DFT results

We ran HSEsol on CsCu$_2$Br$_3$ in Cmcm, no. 63 (at 1 gigapascals) and found that its theoretical smallest direct gap is 3.038 eV. In the lab, CsCu2Br3 (Cmcm) at ambient pressure shows an optical gap of 3.89 eV (powder, photoluminescence excitation peak at room temperature).

We ran r²SCAN+D3(BJ) on Si$_2$O$_3$H$_2$ in R$\bar{3}$, no. 148 and found that its effective mass of electrons is 1.25 m_e.

When TaMo$_3$S$_8$ in P$\bar{6}$m2, no. 187 is calculated with GFN1-xTB (tight binding) (remark: without LO-TO splitting), the highest optical phonon frequency at Γ is 407 cm^-1.

We ran PET-MAD-S 1.6+D3(BJ) (machine-learned potential) on Ba$_2$SnPbO$_6$ in Fm$\bar{3}$m, no. 225 (-2% (001) biaxial strain) and found that its cell volume per atom is 14.4 Å^3/atom.

We ran DFT (PBE) on MnTiO$_3$ in R3c, no. 161 (-3% (0001) biaxial strain) and found that its largest atomic spin magnetic moment is 4.140 μB, its E(ε) − E(0) is 18.74 meV per atom and its average in-plane stress (σ$_{xx}$ + σ$_{yy}$)/2 (tensile > 0) is -9.016 GPa. Measurements on unstrained MnTiO3 (R3c) find an ordered moment of 3.9 μB (for Mn, at 2 K, by neutron diffraction).

When Zn$_4$Se$_3$O in P$\bar{4}$3m, no. 215 (keeping the Zn$_4$S$_3$O lattice) is calculated with DFT (PBE), the mean nearest-neighbour distance is 2.142 Å and the mean distance between the selenium site and the 4 closest atoms is 2.371 Å.

We ran rigid-ion Morse (force field) on MgZnZr$_4$O$_{10}$ in Amm2, no. 38 and found that its lowest zone-centre optic mode frequency (negative when imaginary) is -51.71 cm^-1.

We ran MACE-MPA-0 (machine-learned potential) on MgHfO$_3$ in R3m, no. 160 (remark: without LO-TO splitting) and found that its highest optical phonon frequency at Γ is 651 cm^-1.

We ran HSE06@PBE on a 2D sheet of NaBiCl$_4$ and found that its EA is 4.37 eV.

When ZnSiCS in P3m1 (on the lattice of CdSiCS) is calculated with HSE06@PBE, the theoretical smallest direct gap is 1.557 eV.

When LuGa$_2$AlO$_6$ in R3, no. 146 is calculated with MACE-MPA-0 (machine-learned potential), the second-order elastic constant C$_{44}$ is 74.10 GPa, the isotropic Poisson ratio (VRH) is 0.305, the polycrystalline longitudinal elastic wave velocity v$_l$ is 6.380 km/s, the speed of sound (shear waves, polycrystal) is 3.381 km/s and the θ$_D$ from elastic constants is 515.1 K.

When hcp Ir in P6$_3$/mmc, no. 194 (at 15 gigapascals) is calculated with DFT-LDA (remark: doubtful), the mean Fermi velocity ⟨v$_F$⟩ is 5.750 10⁵ m/s.

We ran DFT (PBE) on Pb$_2$TeS in P4/mmm, no. 123 and found that its cell volume per atom is 31.5 Å^3/atom.

We ran DFT (PBEsol) on alpha-NaAlO2 in R-3m (remark: without LO-TO splitting) and found that its highest optical phonon frequency at Γ is 665 cm^-1.

When BaAuInAs2 in P3m1 is calculated with rev-vdW-DF2, the cell volume per atom is 28.0 Å^3/atom.

We ran DFT (PBEsol) on LaVO$_3$ in Pm$\bar{3}$m, no. 221 (keeping the NdVO$_3$ lattice) and found that its mean nearest-neighbour distance is 2.059 Å and its mean distance between the lanthanum site and the 12 closest atoms is 2.690 Å.

We ran DFT-LDA on GeO$_2$ in Cc, no. 9 ((001) in-plane biaxial strain of +1.5%, no out-of-plane cell relaxation) and found that its theoretical band gap is 3.16 eV. When unstrained GeO2 (rutile, P42/mnm) is measured, the band gap is 4.68 eV.

We ran MS2 on a 2D sheet of FeBi$_2$Se$_4$ and found that its DOS within ~0.2 eV of E$_F$ is 0.396 states/eV per atom, its spin polarization P close to the Fermi level is -73.34 % and its largest atomic spin magnetic moment is 3.263 μB.

We ran DFT (PBEsol) on PtNiAgCu$_5$ in Pmm2, no. 25 (uniaxially strained by -0.75% along [001]) and found that its DOS within ~0.2 eV of E$_F$ is 0.481 states/eV per atom, its E(ε) − E(0) is 0.219 meV per atom and its uniaxial stress (+ tensile, − compressive) is -0.614 GPa.

When TaNbW$_2$ in C2/m, no. 12 (C2/m chemical order, 44% hetero-pairs) is calculated with DFT (PBEsol), the DOS within ~0.4 eV of E$_F$ is 0.683 states/eV per atom and the total-energy difference E − E(ordered P2/m) is -2.124 meV per atom.

We ran DFT-LDA on ScLuAl$_2$O$_6$ in P$\bar{3}$m1, no. 164 and found that its directionally averaged hole effective mass (harmonic mean) is 1.060 m_e.

When PbSnTe$_2$ in R$\bar{3}$m, no. 166 is calculated with PBE0, the theoretical band gap is 1.30 eV.

When HfTa$_2$W$_2$Cr in C2/m, no. 12 is calculated with PET-OMat-S (machine-learned potential), the K$_0$ is 204 GPa.

When Fe3CoB2 in Fmm2 (+0.8% uniaxial strain along [010]) is calculated with DFT (PBE), the cell volume per atom is 8.9 Å^3/atom.